Calculated properties

Crystal  Space group  Case  expt.  Functional  Result
CoSi₂ (cobalt disilicide)  -  (111)-oriented film, about 12 Å thick  -  DFT-PBE  a-axis lattice constant 3.798 angstrom; mean nearest-neighbour distance 2.302 angstrom
Nb₂C (diniobium carbide)  P-3m1  substitutional S on the C site, 11.1% S  -  DFT-PBE  a-axis lattice constant 3.169 angstrom; length of lattice vector c 4.985 angstrom; average of the 6 shortest interatomic distances from the doping site 2.337 angstrom; relative change in volume per atom 2.473 %
MoTa  Cmmm  substitutional Fe on the Mo site, 12.5% Fe  -  DFT-PBE  a-axis lattice constant 3.220 angstrom; length of lattice vector b 4.642 angstrom; length of lattice vector c 4.453 angstrom; average of the 8 shortest interatomic distances from the doping site 2.773 angstrom; relative change in volume per atom -1.621 %
ordered Cd₀.₅Zn₀.₅S₀.₅Se₀.₅  P3m1  substitutional Cu on the Zn site (site 3 of 3), 1 in 9  -  DFT-PBEsol  a-axis lattice constant 3.989 angstrom; length of lattice vector c 20.29 angstrom; average of the 4 shortest interatomic distances from the doping site 2.357 angstrom; relative change in volume per atom -1.035 %
zinc-blende ZnTe  -  substitutional As on the Te site, 6.25% As  -  DFT-PBE  a-axis lattice constant 6.128 angstrom; average of the 4 shortest interatomic distances from the doping site 2.435 angstrom; relative change in volume per atom -1.674 %
AlGa₂O₆Sc  R3  substitutional Sn on the Ga site (site 2 of 2), 1 in 8  -  DFT-PBEsol  a-axis lattice constant 5.093 angstrom; length of lattice vector c 13.56 angstrom; average of the 6 shortest interatomic distances from the doping site 2.176 angstrom; relative change in volume per atom 3.201 %
Pb2TiSnO6  P4mm  -  -  DFT-PBEsol  a-axis lattice constant 3.993 angstrom; length of lattice vector c 8.172 angstrom; calculated density 8.628 g/cm^3; mean nearest-neighbour distance 2.080 angstrom; mean Ti–neighbor distance (6 nearest neighbors) 1.990 angstrom
RuS2  Pnnm  -  RuS2 (pyrite, Pa-3): density = 6.248 g/cm³ (298 K, X-ray diffraction)  DFT-r2SCAN  a-axis lattice constant 4.564 angstrom; length of lattice vector b 5.648 angstrom; length of lattice vector c 3.579 angstrom; calculated density 5.947 g/cm^3; mean nearest-neighbour distance 2.270 angstrom; closest atom–atom distance 2.235 angstrom
SnGe  F-43m  B substituting for Sn, 1 in 16  -  DFT-PBEsol  a-axis lattice constant 6.025 angstrom; average of the 4 shortest interatomic distances from the doping site 2.145 angstrom; relative change in volume per atom -4.628 %
MoN₃W₂  P3m1  substitutional In on the Mo site (site 2 of 2), 1 in 8  -  DFT-PBE  a-axis lattice constant 2.951 angstrom; length of lattice vector c 19.15 angstrom; average of the 4 shortest interatomic distances from the doping site 2.337 angstrom; relative change in volume per atom 1.521 %
SSeW  R3m  -  -  PBE+D3(BJ)  a-axis lattice constant 3.220 angstrom; length of lattice vector c 18.62 angstrom
MnS₂Zn  P4/mmm  substitutional Fe on the Mn site, 1 in 8  -  DFT (LDA)  a-axis lattice constant 3.454 angstrom; length of lattice vector c 4.960 angstrom; average of the 6 shortest interatomic distances from the doping site 2.410 angstrom; relative change in volume per atom -0.520 %
B2 AgGd  -  -  a = 3.672 Å (diffraction)  DFT-PBEsol  a-axis lattice constant 3.609 angstrom; calculated density 9.366 g/cm^3; mean nearest-neighbour distance 3.125 angstrom; mean Gd–neighbor distance (8 nearest neighbors) 3.125 angstrom
HgMnO₃  Pm-3m  -  -  DFT-PBE  a-axis lattice constant 3.802 angstrom; calculated density 9.171 g/cm^3; mean nearest-neighbour distance 2.058 angstrom; mean Mn–neighbor distance (6 nearest neighbors) 1.901 angstrom
Sr₂CuO₃ (distrontium cuprate)  Immm  -  a = 12.72, b = 3.904, c = 3.496 Å (orthorhombic chain cuprate, powder X-ray diffraction, on the paper's own axes)  DFT-PBEsol  a-axis lattice constant 3.484 angstrom; length of lattice vector b 3.913 angstrom; length of lattice vector c 12.49 angstrom; calculated density 5.592 g/cm^3; mean nearest-neighbour distance 2.119 angstrom; closest atom–atom distance 1.933 angstrom
Bi₂Te₃ (bismuth telluride)  -  substitutional Sb on the Te site (6-fold site) in a sheet, 1 in 21  -  DFT-PBE  a-axis lattice constant 4.420 angstrom; vertical distance between the top and bottom atoms 7.584 angstrom; average of the 6 shortest interatomic distances from the doping site 3.227 angstrom; relative change in area per atom -0.159 %
cubic gallium nitride  -  substitutional O on the N site, 1 in 16  -  DFT-PBE  a-axis lattice constant 4.570 angstrom; average of the 4 shortest interatomic distances from the doping site 2.055 angstrom; relative change in volume per atom 1.438 %
rutile GeO2  P42/mnm  Ga substituting for Ge, 1 in 8  -  DFT-PBEsol  a-axis lattice constant 4.445 angstrom; length of lattice vector c 2.897 angstrom; average of the 6 shortest interatomic distances from the doping site 1.952 angstrom; relative change in volume per atom 1.211 %
zirconium carbosulfide MAX phase  -  substitutional B on the C site, 1 in 8  -  DFT-PBEsol  a-axis lattice constant 3.398 angstrom; length of lattice vector c 12.13 angstrom; average of the 6 shortest interatomic distances from the doping site 2.349 angstrom; relative change in volume per atom 0.744 %
Sn4GeC3  P-43m  -  -  DFT-PBE  a-axis lattice constant 5.382 angstrom
MoS₄Ta  P-6m2  substitutional W on the Mo site, under +1% of biaxial strain in the (0001) plane, 1 in 4  -  PBE+D3(BJ)  a-axis lattice constant 3.260 angstrom; length of lattice vector c 11.99 angstrom; average of the 6 shortest interatomic distances from the doping site 2.422 angstrom; relative change in volume per atom 0.076 %
Cl₂CrInO₂  Pmm2  substitutional Sn on the Cr site, 1 in 4  -  rev-vdW-DF2  a-axis lattice constant 3.474 angstrom; length of lattice vector b 3.986 angstrom; length of lattice vector c 8.080 angstrom; average of the 4 shortest interatomic distances from the doping site 2.335 angstrom; relative change in volume per atom 5.241 %
AlIn₅N₆  P3m1  substitutional Sn on the In site (site 4 of 5), 6.67% Sn  -  DFT-PBEsol  a-axis lattice constant 3.460 angstrom; length of lattice vector c 16.95 angstrom; average of the 4 shortest interatomic distances from the doping site 2.078 angstrom; relative change in volume per atom 0.393 %
ZrO2  P42/nmc  Cl substituting for O, 1 in 16  -  DFT-PBEsol  a-axis lattice constant 3.643 angstrom; length of lattice vector c 5.397 angstrom; average of the 2 shortest interatomic distances from the doping site 2.417 angstrom; relative change in volume per atom 7.562 %